Q: What does DFT-PBEsol give for AgGaSeS in I212121 (-2% biaxial strain in the (001) plane)?
A: The cell volume per atom is 22.5 Å³/atom.

Q: What does PBE+D3 give for c-BP?
A: The cell volume per atom is 11.6 Å³/atom.
Experiment gives it a volume of 11.68 Å³/atom (diffraction).

Task: estimate the rSCAN result for Ag in Fm-3m.
Answer: cell volume per atom 17.3 Å³/atom
Experiment gives it a volume of 16.87 Å³/atom (diffraction).

Task: estimate the MACE-MPA-0 (machine-learned potential) result for CdV2Se4 in Fd-3m.
Answer: cell volume per atom 23.6 Å³/atom